When orthorhombic Hg3S2Se (space group Cmc2_1, #36) is calculated with PET-OMat-S+D3(BJ) (machine-learned potential), the volume per atom is 27.1 Å^3/atom.
We ran GGA-PBEsol on Cd4MgTe5 (space group I-4m2) (remark: without LO-TO splitting) and found that its highest-frequency Γ mode without LO–TO splitting is 266 cm-1.
When monoclinic In2GeI4 (space group C2/m, #12) is calculated with BEEF-vdW (remark: doubtful: it includes the strain energy of another functional's geometry), the E_f is -0.57 eV per atom.
We ran SevenNet-l3i5 (machine-learned potential) on monoclinic Cd3PbSe2S2 (space group C2, #5) ([001], [010] shear strain component = +1.5%) and found that its strain energy per atom is 0.184 meV/atom and its shear stress σ_s is 0.130 GPa.
When hexagonal Cu2BaSi (space group P6_3/mmc, #194) is calculated with GGA-PBEsol (remark: without LO-TO splitting), the highest-frequency Γ mode without LO–TO splitting is 328 cm-1.
We ran GGA-PBEsol on tetragonal CdHfSc2C (space group P4/mmm, #123) (remark: without LO-TO splitting) and found that its highest-frequency Γ mode without LO–TO splitting is 485 cm-1.
Experiment gives unstrained AgInSe2 (I-42d) a volume of 27.27 Å³/atom (diffraction). When rhombohedral silver indium selenide (space group R-3m, #166) (under uniaxial strain of +0.75% in the [1-100] direction) is calculated with GGA-PBEsol, the volume per atom is 21.7 Å^3/atom.
We ran GGA-PBEsol on orthorhombic Ta3TiSi2 (space group Fmm2, #42) (remark: without LO-TO splitting) and found that its highest-frequency Γ mode without LO–TO splitting is 444 cm-1.
When hexagonal Zn5Au (space group P-62m, #189) is calculated with PET-OMAD-S (machine-learned potential) (remark: without LO-TO splitting), the highest-frequency Γ mode without LO–TO splitting is 218 cm-1.
When NbTa2W3 (space group P-3m1) is calculated with PET-OMat-S (machine-learned potential) (remark: without LO-TO splitting), the highest-frequency Γ mode without LO–TO splitting is 226 cm-1.
We ran SCAN+rVV10 on ThSi2-type yttrium disilicide (space group I4_1/amd, #141) ((110) plane strained biaxially by +3%, remaining dimensions unchanged) and found that its near-Fermi-level density of states (DOS, window half-width ≈ 0.2 eV) is 0.358 states/eV per atom, its strain energy per atom is 18.97 meV/atom and its mean in-plane stress (negative in compression) is 5.551 GPa.
We ran rVV10 on trigonal Pt2TiSSe5 (space group P3m1, #156) and found that its softest optical mode frequency at q = 0 (negative if unstable) is 25.00 cm-1.
We ran r²SCAN+D3(BJ)-ATM on Sr3Ta2O8 (space group R-3m) (remark: doubtful: it includes the strain energy of another functional's geometry) and found that its E_f is -3.25 eV per atom.
We ran DFT-LDA on tetragonal CuRh3 (space group P4/mmm, #123) (fixed Ag3Cu cell) (remark: doubtful) and found that its mean magnitude of the group velocity on the Fermi surface is 3.096 10⁵ m/s.
When Pt3Cd2Cu (space group P-3m1) is calculated with GGA-PBEsol (remark: without LO-TO splitting), the highest-frequency Γ mode without LO–TO splitting is 242 cm-1.
When Ta4Mo (space group R-3m) is calculated with TPSS, the near-Fermi-level density of states (DOS, window half-width ≈ 0.2 eV) is 1.049 states/eV per atom.